{"compound": "BaSrZrSnO6", "space_group": "P42/mmc", "method": "DFT-PBEsol", "calculated band-gap energy [eV]": 3.53}
{"compound": "VSe2", "space_group": "P-3m1", "system": "Sb substituting for Se, under +1.5% of biaxial strain in the (0001) plane, 1 in 16", "method": "DFT (LDA)", "remark": "doubtful: it includes the strain energy of another functional's geometry", "ΔE_sub [eV]": 1.22}
{"compound": "YTe", "space_group": "P63/mmc", "system": "(11-20) surface, 8.5 Å film", "method": "DFT-PBE", "DOS within ~0.2 eV of E_F [states/eV per atom]": 0.710}
{"compound": "ordered Si2.25Ge0.75N4", "space_group": "P1, no. 1", "method": "DFT-PBE", "lattice parameter a [Å]": 5.740, "lattice parameter b [Å]": 7.924, "unit-cell parameter c [Å]": 7.944}
{"compound": "barium hafnium sulfide", "space_group": "Pm-3m, no. 221", "system": "neutral S vacancy, 40-atom cell, from the pure elements", "method": "rev-vdW-DF2", "remark": "doubtful: it includes the strain energy of another functional's geometry", "defect formation enthalpy ΔH_f [eV]": 3.01}
{"compound": "Hf3S5Se", "space_group": "R3, no. 146", "method": "HSE06@PBE", "calculated minimum vertical band gap [eV]": 2.401, "experiment": "Hf3S5Se (alloy, P-3m1): band gap = 1.73 eV (300 K, optical absorption edge)"}
{"compound": "orthorhombic zinc chloride", "system": "(010) surface, 15.6 Å film", "method": "HSE06@PBE", "calculated band-gap energy [eV]": 5.10}
{"compound": "Cd2InGa3O8", "space_group": "R-3m, no. 166", "method": "DFT-PBEsol", "remark": "doubtful", "harmonic mean of the directional hole effective masses [mₑ]": 2.551}
{"compound": "ZrPI", "system": "2D form", "method": "PBE0@PBE", "remark": "doubtful", "CBM depth below vacuum [eV]": 3.98}
{"compound": "PbSi3C2Ge2", "space_group": "Pm, no. 6", "method": "PW91", "DOS within ~0.4 eV of E_F [states/eV per atom]": 0.222}
{"compound": "BiSbSeTe2", "space_group": "R3m, no. 160", "system": "2D form, 2 layers", "method": "DFT (r2SCAN)", "remark": "doubtful", "ionization potential (IP) [eV]": 4.95}
{"compound": "SrCu2O3", "space_group": "Pmmn", "method": "DFT-PBE", "DOS within ~0.4 eV of E_F [states/eV per atom]": 0.309}
{"compound": "Ga5AlAs3Sb3", "space_group": "R3, no. 146", "system": "Fe substituting for Ga (site 3 of 3), 1 in 10", "method": "DFT-PBEsol", "lattice parameter a [Å]": 7.136, "unit-cell parameter c [Å]": 20.73, "average distance from the impurity site to the 4 nearest atoms [Å]": 2.459, "relative change in volume per atom [%]": -1.228}
{"compound": "CaCrF4", "space_group": "I4/mcm", "system": "neutral Cr vacancy, 24-atom cell, from the pure elements", "method": "DFT (r2SCAN)", "remark": "doubtful", "defect formation enthalpy ΔH_f [eV]": 2.31}
{"compound": "TaNbS2Se2", "space_group": "C2/m, no. 12", "method": "DFT-PBE", "DOS within ~0.2 eV of E_F [states/eV per atom]": 0.516}
{"compound": "WMoTe4", "space_group": "P-6m2", "system": "neutral W-on-Te antisite (next to 3 W), 24-atom cell, from the pure elements", "method": "PET-OMat-S (machine-learned potential)", "remark": "doubtful: it includes the strain energy of another functional's geometry", "defect formation enthalpy ΔH_f [eV]": 4.32}
{"compound": "CdSiP2", "space_group": "R3m", "system": "(11-20) surface, 3.9 Å film", "method": "revPBE", "CBM depth below vacuum [eV]": 4.11}
{"compound": "tetrataenite (NiFe)", "method": "DFT (LDA)", "net spin moment [μB per atom]": 1.67, "experiment": "Fe0.5Ni0.5 (alloy, Fm-3m): saturation moment per atom = 1.56 μB (single crystal, 300 K, disordered, volume magnetization)"}
{"compound": "ordered NiGe0.5Si0.5", "space_group": "Pmc2_1, no. 26", "system": "(010) surface, 11.5 Å film", "method": "DFT-PBE", "average nearest-neighbor distance [Å]": 2.307, "film thickness t from the outermost nuclear positions [Å]": 10.09, "separation of the closest pair of atoms [Å]": 2.231}
{"compound": "TaMoS3Te", "space_group": "P3m1", "system": "P substituting for S (site 3 of 3), 1 in 12", "method": "r²SCAN+D3(BJ)", "lattice parameter a [Å]": 3.345, "unit-cell parameter c [Å]": 12.55, "average distance from the impurity site to the 3 nearest atoms [Å]": 2.457, "relative change in volume per atom [%]": -0.088}
{"compound": "B27 titanium monosilicide", "system": "(100) surface, 9.7 Å film", "method": "DFT (r2SCAN)", "DOS within ~0.2 eV of E_F [states/eV per atom]": 0.502}
{"compound": "beta-lithium aluminide", "space_group": "Fd-3m, no. 227", "system": "(110) surface, 4.5 Å film", "method": "r²SCAN+D3(BJ)", "calculated band-gap energy [eV]": 0.00, "experiment": "bulk LiAl (NaTl type, Fd-3m): band gap = 0 eV (metallic, no gap)"}
{"compound": "Ga5AlSb5P", "space_group": "Cm, no. 8", "method": "PET-MAD-S 1.6 (machine-learned potential)", "bulk modulus B_0 [GPa]": 52}
{"compound": "Sn2SiGeS8", "system": "2D form", "method": "PBEsol+D3(BJ)", "CBM depth below vacuum [eV]": 5.58}
{"compound": "orthorhombic germanium monosulfide", "system": "2D form, 1 layer", "method": "DFT (r2SCAN)", "ionization potential (IP) [eV]": 5.18, "experiment": "GeS (orthorhombic (GeS-type, Pnma)): ionisation energy = 5.7 eV (photoemission)"}
{"compound": "Ir3Rh", "space_group": "I4/mmm", "system": "(100) surface, 5.7 Å film", "method": "DFT-PBE", "DOS within ~0.2 eV of E_F [states/eV per atom]": 1.318}
{"compound": "ordered W0.5Mo0.5Sb", "space_group": "P-6m2, no. 187", "system": "(11-20) surface, 3.6 Å film", "method": "PET-OMat-S (machine-learned potential)", "surface energy γ [J/m2]": 1.27}
{"compound": "YNbC2", "space_group": "R-3m, no. 166", "system": "neutral Nb on the Y site, 28-atom cell", "method": "DFT-PBE", "average outward movement of the atoms coordinating the defect site [Å]": -0.138, "max. displacement of host atoms [Å]": 0.139}
{"compound": "In6P2As3Sb", "space_group": "Cm", "method": "DFT (r2SCAN)", "remark": "doubtful: the gap is so narrow that the bands may be inverted", "average electron effective mass [mₑ]": 0.03}
{"compound": "wurtzite GaN", "space_group": "P63mc", "system": "(10-10) surface, 5.5 Å film", "method": "DFT-PBE", "calculated minimum vertical band gap [eV]": 2.106, "experiment": "bulk GaN (hexagonal, P63mc): band gap = 3.4 eV"}
{"compound": "zinc metasilicate", "space_group": "R32, no. 155", "method": "PBE+D3(BJ)", "remark": "doubtful: it includes the strain energy of another functional's geometry", "formation energy per atom [eV per atom]": -2.05, "experiment": "ZnSiO3 (phase not stated): formation enthalpy = -1262 kJ/mol"}
{"compound": "zinc-blende ZnTe", "method": "r²SCAN+D4", "V/N [Å3/atom]": 28.2, "experiment": "volume = 28.22 Å³/atom (diffraction)"}